Ca2NiIrO6 (P2_1/c) by r2SCAN+U → calculated band gap Eg 0.75 eV
As2Te2Se (R-3m) by r2SCAN+D4 → mean atomic volume 26.8 Å^3/atom
Y2NF3 (I-42d) by r2SCAN+rVV10 → energy gain upon hole self-trapping 0.54 eV, self-trapped hole level depth 1.65 eV
BiCuCl4 (P2_1/c) by r2SCAN → crystal density 4.13 g/cm³, ΔE vs. competing phases 22 meV per atom, cohesive energy per atom 2.84 eV atom⁻¹
SnGe7 (P-43m) by r2SCAN+rVV10 → calculated band gap Eg 0.00 eV; vs expt.: SnGe7 (alloy, Fd-3m): band gap 0.46 eV (film, 295 K, photoluminescence peak)
TiTcSi (P-62m) by r2SCAN → shear modulus μ 132 GPa, tensile modulus 330 GPa
Sr2MgO2Br2 (I4/mmm) by r2SCAN+rVV10 → calculated band gap Eg 4.44 eV
Ge11Si5O32 (Cmmm) by r2SCAN, averaged at 300 K, over all directions → ⟨mh*⟩ 2.07 m0